Calculated properties

Compound & Symmetry & System & Functional & Remark & Computed energy gap [eV] & experiment \\
\hline
rhombohedral In$_{2}$Au$_{2}$Ni$_{3}$ & R$\bar{3}$m & (0001) face, film 20.0 angstroms in thickness & HSE06 & - & 0.0 & - \\
orthorhombic Ti$_{2}$Sc$_{2}$SiGe & Imma & - & r2SCAN & - & 0.0 & - \\
triclinic CdZnZr$_{4}$O & P$\bar{1}$ & - & LDA (VWN) & - & 0.0 & - \\
rhombohedral AgPdPtB & R3m & - & HSE06 & - & 0.0 & - \\
monoclinic VW$_{2}$MoSe$_{5}$Te$_{3}$ & Pm & - & r2SCAN+D3(BJ) & - & 0.0 & - \\
tetragonal PdLa$_{2}$O$_{2}$ & I4/mmm & (100) face, film 5.9 angstroms in thickness & r2SCAN & - & 0.0 & - \\
InAg & - & (100) film, around 13 Å in thickness, indices relative to the ordered structure's axes, outermost In exchanged for Sn & HSE12s & - & 0.0 & - \\
trigonal GaCo$_{3}$Fe$_{2}$ & P$\bar{3}$m1 & (10$\bar{1}$0) face, film 3.4 angstroms in thickness & PBEsol+DMFT & - & 0.0 & - \\
rhombohedral CuSiAsS & R3m & (11$\bar{2}$0) face, film 7.5 angstroms in thickness & HSE06 & - & 1.2 & - \\
Zr8Cu2FeNi & P422 & - & HISS & - & 0.0 & - \\
CoLaGe$_{2}$ & - & (001) film, around 8 angstroms thick, outermost cobalt swapped out for copper & r2SCAN & - & 0.0 & - \\
orthorhombic NaLi$_{2}$Ba$_{3}$SbBi$_{2}$ & Amm2 & - & PBEsol & - & 0.6 & - \\
monoclinic Ga$_{4}$BNP$_{4}$ & Cm & (010) face, film 7.2 angstroms in thickness & OFR2 & - & 1.1 & - \\
La3Au2As4 & - & (010) film, about 8 Å thick (on the ordered crystal's own axes), with Sb for the outermost As & HSE12+SOC & - & 0.0 & - \\
tetragonal AgAu$_{3}$Sc$_{2}$ & P4mm & - & HSE06 & - & 0.0 & - \\
tetragonal RuMnNbTi & P4mm & (110) face, film 10.7 angstroms in thickness & r2SCAN & - & 0.0 & - \\
orthorhombic ferrous sulfate & Pmn2$_{1}$ & - & PBEsol+DMFT & not the ground state & 4.4 & - \\
CdIn2SiAs4 & I-42m & - & PBEsol0 & - & 1.6 & - \\
monoclinic Ni$_{5}$As & C2/m & (110) face, film 12.2 angstroms in thickness & HSE06 & - & 0.0 & - \\
Sc2TaC2 & C2/c & - & HSE06 & - & 0.0 & - \\
WV & - & (001) film, t$_{film}$ ≈ 9 Å, surface ∥ parent {110}_cubic & PBEsol & - & 0.0 & - \\
Sc5Sb4S & I4/mmm & (100) surface, 4.0 Å film & r2SCAN & - & 0.0 & - \\
Ag9Cu & P4/mmm & (101) surface, 8.5 Å film & r2SCAN & - & 0.0 & - \\
rutile vanadium dioxide & - & (110) face, film 9.6 angstroms in thickness & HSE06 & - & 0.0 & bulk VO2 (monoclinic M1, P21/c): band gap = 0.6 eV \\
orthorhombic Pd$_{4}$TiSc$_{3}$ & Fmmm & - & r2SCAN & - & 0.0 & - \\
tetragonal lanthanum antimonide & P4/mmm & (110) face, film 8.8 angstroms in thickness & HSE06 & - & 0.0 & bulk LaSb (NaCl type, Fm-3m): band gap = 0 eV (a metal, no gap) \\
tetragonal MoBa$_{2}$O$_{4}$ & I4/mmm & (001) face, film 13.5 angstroms in thickness & HSE06 & - & 0.0 & - \\
Ir2CoAl & - & (11-20) film, about 8 Å thick, with Ag for the outermost Al & HSE06 & - & 0.0 & - \\
Heusler InCu$_{2}$Mn & - & (110) face, film 6.5 angstroms in thickness & PBEsol+DMFT & - & 0.0 & - \\
Cs2PdHgCl6 & I4/mmm & (100) surface, 11.1 Å film & HSE06 & - & 2.7 & - \\
tetragonal AgScAs$_{2}$ & P4/nmm & (101) face, film 10.7 angstroms in thickness & HSEsol & - & 0.0 & - \\
hexagonal InSc$_{2}$Se & P6$_{3}$/mmc & (11$\bar{2}$0) face, film 5.4 angstroms in thickness & HSE06 & - & 0.0 & - \\